Y2ScInN4 [R3m]
functional: r2SCAN
calculated band-gap energy: 1.22 eV

tetragonal MgCu2O3 [P4mm], under an applied pressure of 12 GPa
functional: r2SCAN+rVV10
calculated band-gap energy: 0.00 eV
lab value: MgCu2O3 (Pmmn) at ambient pressure: band gap 1.0 eV

orthorhombic AgGa4 [Ccce]
functional: PBE
mean atomic volume: 19.5 Å³ per atom

tetragonal Ag2Cd [I4/mmm], +1.5% (001) biaxial strain, out-of-plane dimension fixed
functional: PBEsol
frequency of the lowest Γ-point optical mode (negative values denote imaginary frequencies): 115.9 cm⁻¹

monoclinic Ge2Si [C2/m], -0.5% (010) biaxial strain
functional: PBEsol
a: 17.15 Å
unit-cell parameter b: 3.971 Å
cell length c: 7.883 Å
mass per unit volume: 4.408 g/cm³
mean NN distance: 2.395 Å
shortest Si nearest-neighbour distance: 2.348 Å

MnBi2S4, 2D form, biaxial strain ε_∥ = +1%
functional: revTPSS
VBM depth below vacuum: 5.65 eV

monoclinic CdMnSeTe [Cm], under uniaxial strain of +0.75% in the [100] direction
functional: HSE06
total magnetic moment per atom: 0.00 μ_B/atom

4H-SiC [P6_3mc], +4.5% (0001) biaxial strain, out-of-plane dimension fixed
functional: GFN1-xTB (tight binding)
total energy per atom referenced to zero strain: 67.38 meV per atom
mean in-plane stress σ_∥ (positive = tensile): 19.26 GPa

Heusler Ru2FeSi
functional: PBE
enthalpy of formation: -0.34 eV/atom

rhombohedral Sn2PbSi [R3m]
functional: SevenNet-0 (machine-learned potential)
remark: doubtful: it relaxed to a cell whose proportions differ from the given one's by over 8%
G_H: 7.08 GPa
E_Hill: 20.02 GPa
C11: 45.35 GPa
C12: 31.03 GPa
C13: 36.39 GPa
C33: 51.32 GPa

tetragonal NbTaCSi [P4/mmm]
functional: PBE
mass per unit volume: 9.165 g/cm³
mean NN distance: 2.408 Å
a: 3.437 Å
cell length c: 4.816 Å
average Nb-site bond length (6 nearest neighbors): 2.423 Å

monoclinic Cu7AuIn4 [P2/m]
functional: r2SCAN
mass per unit volume: 10.01 g/cm³
mean NN distance: 2.643 Å
a: 5.427 Å
unit-cell parameter b: 4.370 Å
cell length c: 7.702 Å
∠(a, c) of the conventional cell: 90.64 degrees